Calculated properties

With SevenNet-0 (machine-learned potential), we obtain for CuSc2O4 (P4/ncc) (remark: not the ground state) a heat of formation of -2.66 eV atom⁻¹. With WC, we obtain for CsAgCdO2 (C2/m) a conduction-band effective mass of 0.34 m_0. Calculations on MgLa2GeO6 (R-3) (at 20 GPa) with GW (G0W0 from HSE06) yield a calculated E_gap of 6.65 eV. Calculations on potassium selenide (Pnma) with r2SCAN yield a static k value of 8.3. With optB88-vdW, we obtain for PbLu2I2 (R-3m) (-1.5% biaxial strain in the (0001) plane) a DOS near E_F (about ±0.2 eV) of 0.186 states/eV per atom, an energy difference ΔE with respect to the unstrained lattice of 3.275 meV per atom and a mean biaxial stress (tension positive) of -0.966 GPa. With PBEsol, we obtain for In5As3SO2 (Pmm2) (+1.6% uniaxial strain along [100], other dimensions held) (remark: without LO-TO splitting) a highest phonon wavenumber at q = 0 (without LO–TO splitting) of 495 1/cm. With r2SCAN, we obtain for BiTlF6 (R-3) (remark: doubtful: it relaxed to a cell whose proportions differ from the given one's by over 8%) a calculated minimum direct band gap of 3.506 eV. Calculations on Hf3Se2Te4 (P-3m1) with r2SCAN+D3(BJ) yield a heat of formation of -1.16 eV atom⁻¹. Calculations on ZnPd2Pt2 (Immm) with r2SCAN yield an a-axis length of 2.778 Å, a lattice parameter b of 3.856 Å, a lattice parameter c of 13.78 Å, a density ρ of 15.04 g/cm³ and a mean distance to the closest neighbouring atom of 2.708 Å. With HSE06+D3(BJ), we obtain for Mo3WSe4Te4 (P3m1) (+3.38% shear strain between [1-100] and [11-20]) a calculated E_gap of 0.56 eV. With HSE12s+SOC, we obtain for InSr3O (Pm-3m) a DOS near E_F (about ±0.2 eV) of 0.711 states/eV per atom. With rev-vdW-DF2, we obtain for CaCuO2 (P4/mmm) (+2% uniaxial strain along [100]) a DOS near E_F (about ±0.2 eV) of 0.184 states/eV per atom, an average Fermi velocity of 6.544 10⁵ m/s, an energy difference ΔE with respect to the unstrained lattice of 3.207 meV per atom and a longitudinal stress in uniaxial tension (+) or compression (−) of 4.186 GPa. Calculations on In2O3 (Pbcn) (-1.5% biaxial strain in the (010) plane) with r2SCAN (remark: without LO-TO splitting) yield a highest phonon wavenumber at q = 0 (without LO–TO splitting) of 636 1/cm. When unstrained In2O3 (cubic bixbyite, Ia-3) is measured, the highest zone-centre phonon is 636.2 cm⁻¹ (single crystal, 10 K, Raman spectroscopy). Calculations on Al2Ga2PSb3 (P3m1) with r2SCAN yield a heat of formation of -0.30 eV atom⁻¹. With PBEsol, we obtain for Mo4CuAl3 (P3m1) a DOS near E_F (about ±0.2 eV) of 0.779 states/eV per atom. With PET-OMAD-S (machine-learned potential), we obtain for Zn3CdO4 (P-43m) a Hill-averaged shear modulus G_H of 32.25 GPa, an E_Hill of 89.46 GPa, an elastic constant C11 of 155.7 GPa, an elastic constant C12 of 119.8 GPa, an elastic constant C44 of 47.73 GPa and a Poisson's ratio ν_H in the Hill approximation of 0.387.